Computed values

At the HSE06 level, Cu12Si3S8 (Fm-3m) shows an average volume per atom of 28.1 Å³ per atom.

At the r2SCAN level, SnGaAgSiP4 (P-42c) shows an average volume per atom of 21.4 Å³ per atom.

At the r2SCAN level, CuIr4Ti4Li3Si4 (P-43m) shows an average volume per atom of 13.2 Å³ per atom.

According to r2SCAN, Y5SbTe4 (I4/mmm) has an average volume per atom of 29.4 Å³ per atom.

According to r2SCAN+rVV10, Os2TaAl (Fm-3m) has an average volume per atom of 14.7 Å³ per atom.

According to r2SCAN+rVV10, AlSbAs2 (Pnma) has an average volume per atom of 25.0 Å³ per atom.

At the r2SCAN level, Fe17Ti7Si8 (Fm-3m) shows an average volume per atom of 11.2 Å³ per atom.

According to r2SCANh, Ti2AgLaO6 (R32) has an average volume per atom of 11.6 Å³ per atom.

According to r2SCAN, BeSc3B5 (P-62m) has an average volume per atom of 10.6 Å³ per atom.

At the r2SCAN+rVV10 level, In3BiTe2 (P-3m1) shows an average volume per atom of 29.7 Å³ per atom.

According to r2SCAN, BO (boron monoxide) (Pnnm) has an average volume per atom of 11.0 Å³ per atom.

According to r2SCAN, In3Sn3Mo2S4 (P3m1) has an average volume per atom of 23.1 Å³ per atom.

At the r2SCAN level, Ta7Cu6LuO22 (R-3) shows an average volume per atom of 11.9 Å³ per atom.

At the r2SCAN level, RuNiTaB2 (Imm2) shows an average volume per atom of 10.3 Å³ per atom.

According to r2SCAN+rVV10, SnIn6Cu3TlSe13 (R3) has an average volume per atom of 27.0 Å³ per atom.

According to HSE06, Al3RbSiSb2 (Ama2) has an average volume per atom of 29.5 Å³ per atom.

At the r2SCAN level, PaAcO4 (I41/amd) shows an average volume per atom of 14.8 Å³ per atom.

At the r2SCAN+U level, FeB2O4 (I-42d) shows an average volume per atom of 9.4 Å³ per atom.

At the r2SCAN level, Al2MgCsF9 (C2/c) shows an average volume per atom of 12.6 Å³ per atom.

According to r2SCAN, Y2LaC6 (C2/m) has an average volume per atom of 14.9 Å³ per atom.

At the r2SCAN+rVV10 level, defect chalcopyrite cadmium gallium telluride (I-4) shows an average volume per atom of 32.0 Å³ per atom. In experiments on it, the volume is 31.32 Å³/atom (diffraction).

At the r2SCAN level, AgPd3H4 (Pbam) shows an average volume per atom of 9.7 Å³ per atom.

According to r2SCAN+rVV10, K3O2Br (P4/mmm) has an average volume per atom of 25.8 Å³ per atom.

At the HSEsol level, GaMgAgSe3 (Cm) shows an average volume per atom of 24.8 Å³ per atom.